First-principles data

r2SCAN+rVV10 run on In3AsSb2 (P-3m1, #164), neutral As antisite on the In site (next to 6 Sb), 24-atom supercell finished: DOS within ~0.4 eV of EF = 0.444 states/eV per atom
DFT (r2SCAN) run on Na3BN2 (P2_1/c, #14), neutral B interstitial, 24-atom simulation cell, with respect to the elemental phases finished: defect formation enthalpy ΔHf = 2.8 eV
DFT-LDA run on InTe (Fm-3m) finished: volume per atom = 28 Å^3/atom; vs observed: volume 29.22 Å³/atom (diffraction)
r2SCAN+rVV10 run on Sn4S3Se4Te (P3m1) finished: DOS within ~0.4 eV of EF = 0.114 states/eV per atom
DFT (PBEsol) run on ZrNb5CN5 (P3m1), O substituting for N (site 5 of 5), 5% O finished: lattice constant a = 3.001 Å, cell length c = 16.52 Å, average distance from the impurity site to the 6 nearest atoms = 2.268 Å, relative variation of the volume per atom = 0.045 %
hybrid DFT (HSE06) run on CaHF (F-43m, #216) finished: calculated bandgap = 6.2 eV
PET-MAD-S 1.6 (machine-learned potential) run on Sn2AuCu2Ag(100) (I4mm, #107), 4.1 Å thick film finished: surface energy γ = 0.8 J/m²
DFT-LDA run on 1T-TiSe2 (P-3m1, #164), two-dimensional crystal, number of layers: 1 finished: workfunction = 5.6 eV